First-principles data

Within PBEsol, tetragonal Cd₂NiRh (P4/mmm, #123) is found to have a Debye temperature from elastic constants of 310.3 K. As measured, unstrained SiO2 (P42/mnm) has an optical gap of 8.75 eV (single crystal, 290 K, optical absorption threshold). Within HSE06, stishovite (silicon dioxide) (uniaxial strain ε = -2% along [100]) is found to have a calculated smallest valence-to-conduction band gap at the same k-point of 7.782 eV. cubic ZnTi₆Si (Pm3̄, #200) was studied in HSEsol, where its calculated band-gap energy equals 0.00 eV. K3RbGe2As4 (Cm) (+2% uniaxial strain along [100]) was studied in r2SCAN, where its cell volume per atom equals 32.0 Å³ per atom. Within HSE06, monoclinic GaAu₂Mg₂ (C2/m, #12) is found to have a calculated band-gap energy of 0.00 eV. Within HSE06, trigonal Al₂Ga₄As₅Sb (P3m1, #156) is found to have a bulk modulus of 68 GPa. tetragonal Rh₂Cu (I4/mmm, #139) was studied in PBEsol, where its bulk resistivity × MFP, basal plane equals 5.144 10⁻¹⁶ Ω m² and its ρλ product along [001] equals 5.277 10⁻¹⁶ Ω m². Within MEAM (force field), Pt3Al (Pm-3m) (-1.2% biaxial strain in the (001) plane) is found to have a strain energy per atom of 3.797 meV/atom and an average in-plane stress (tensile positive) of -3.609 GPa. tetragonal Al₆PAs₅ (P4̄m2, #115) (external pressure of 2 GPa) was studied in M06-2X, where its calculated band-gap energy equals 4.00 eV. Within PBEsol, Ca2SF2 (P-3m1) is found to have a formation energy of -3.23 eV atom⁻¹. orthorhombic GaRuMg (Pmmm, #47) was studied in HSE06, where its bulk modulus equals 110 GPa. Within PBEsol, tetragonal LiY₄LaS₈ (I4̄, #82) is found to have a mh* (harmonic average over directions) of 0.616 mₑ, a GH of 41.08 GPa, a Young's modulus (Voigt–Reuss–Hill average) of 105.0 GPa, an elastic constant C11 of 144.2 GPa, an elastic constant C12 of 46.69 GPa and an elastic constant C13 of 42.08 GPa.